{"formula": "Si4GeC2Sn", "sg": "Pm", "case": "+1.5% biaxial strain in the (100) plane", "xc": "PBEsol", "volume [Å³ per atom]": 16.4}
{"formula": "RuNiAl₂", "sg": "#65", "case": "+3% uniaxial strain along [100]", "xc": "PBE+D2", "density of states within about 0.2 eV of the Fermi level [states/eV per atom]": 0.253}
{"formula": "InAgF2Cl2", "sg": "P4mm", "case": "at 3 GPa", "xc": "PBE+D3(BJ)", "lattice constant a [Å]": 3.654, "lattice constant c [Å]": 7.464, "density [g/cm³]": 5.524, "mean distance to the nearest neighbour [Å]": 2.415, "shortest distance from F to its first shell of neighbours [Å]": 2.120, "longest distance from F to its first shell of neighbours [Å]": 2.120}
{"formula": "TiCoCuAg", "sg": "#99", "xc": "PET-OMat-S (machine-learned potential)", "elastic constant C44 [GPa]": 62.80, "Poisson's ratio (Hill average)": 0.370}
{"formula": "HfZrGe₄Si₂O₁₆", "sg": "#12", "case": "-0.75% biaxial strain in the (001) plane", "xc": "PBEsol", "energy relative to the unstrained cell [meV/atom]": 1.358, "mean in-plane stress, positive in tension [GPa]": -2.740}
{"formula": "TiWTe₈", "sg": "#89", "case": "-1.2% biaxial strain in the (001) plane", "xc": "PBEsol", "strain normal to the (001) plane [%]": 0.305}
{"formula": "SnMoS₄", "sg": "#11", "case": "-1% biaxial strain in the (001) plane", "xc": "RPBE", "density of states within about 0.4 eV of the Fermi level [states/eV per atom]": 0.238}
{"formula": "willemite-II Si₃N₄", "sg": "#220", "case": "+3.38% shear strain between [001] and [110]", "measured": "unstrained Si3N4 (amorphous): band gap = 5.0 eV (298 K)", "xc": "LDA", "theoretical band gap [eV]": 3.70}
{"formula": "Ti₂MoCN₂", "sg": "#156", "xc": "PET-OMAD-S (machine-learned potential)", "formation energy [eV per atom]": -1.22}
{"formula": "WMoS₄", "case": "two-dimensional crystal", "xc": "rSCAN", "electron affinity [eV]": 4.33}
{"formula": "CdZnSeTe", "sg": "#156", "case": "on the lattice of MgZnSeTe", "xc": "LDA+SOC", "theoretical smallest direct gap [eV]": 0.351}
{"formula": "zinc-blende ZnS", "sg": "F-43m", "case": "+2.25% shear strain between [001] and [110]", "xc": "Stillinger-Weber (force field)", "lowest optical phonon at the zone centre (negative if imaginary) [cm⁻¹]": 471.5}
{"formula": "In₂SeS", "sg": "#186", "case": "at 2 GPa", "xc": "PBE+D3(BJ)", "change in volume [%]": -5.700}
{"formula": "zinc-blende BP", "sg": "#216", "measured": "band gap = 2.1 eV (zincblende, 300 K)", "xc": "GW (G₀W₀@PBEsol)", "theoretical band gap [eV]": 1.90}
{"formula": "Rb₄SeS₄", "sg": "#215", "case": "+3% shear strain between [110] and [001]", "xc": "PBE", "theoretical band gap [eV]": 1.47}
{"formula": "zinc-blende SiGe", "sg": "F-43m", "case": "-1.5% biaxial strain in the (001) plane", "xc": "Tersoff (force field)", "energy relative to the unstrained cell [meV/atom]": 4.678, "mean in-plane stress, positive in tension [GPa]": -2.380}
{"formula": "NbMoSe3Te", "sg": "P3m1", "case": "-1.6% biaxial strain in the (0001) plane", "xc": "PBE+D3(BJ)", "density of states within about 0.2 eV of the Fermi level [states/eV per atom]": 0.804, "energy relative to the unstrained cell [meV/atom]": 6.941, "mean in-plane stress, positive in tension [GPa]": -2.652}
{"formula": "Al₃P₂As", "sg": "#156", "xc": "r2SCAN", "bulk modulus [GPa]": 85}
{"formula": "CrFeCo4Ge2", "sg": "R-3m", "case": "+1% biaxial strain in the (0001) plane", "xc": "PET-OMat-S (machine-learned potential)", "volume [Å³ per atom]": 12.0}
{"formula": "Sr2ZnMoO6", "sg": "Fm-3m", "measured": "Sr2ZnMoO6 (I4/m): volume = 12.46 Å³/atom (diffraction)", "xc": "PBE", "volume [Å³ per atom]": 12.9}
{"formula": "In₃GaAs₄", "sg": "#8", "xc": "PET-OMAD-S (machine-learned potential)", "volume [Å³ per atom]": 26.8}
{"formula": "Mo₂Te₃S", "case": "two-dimensional crystal", "xc": "r2SCAN", "lattice constant a [Å]": 3.460, "lattice constant b [Å]": 5.981, "mean distance to the nearest neighbour [Å]": 2.566, "height between the outermost atoms [Å]": 3.727, "shortest distance from S to its first shell of neighbours [Å]": 2.405, "longest distance from S to its first shell of neighbours [Å]": 2.432}
{"formula": "Cs₄SnS₄", "sg": "#215", "case": "+3.6% biaxial strain in the (001) plane", "xc": "HSE06@PBE", "theoretical smallest direct gap [eV]": 3.333}
{"formula": "FeNiB₂", "sg": "#38", "xc": "LDA", "magnetic moment [μB per atom]": 0.25}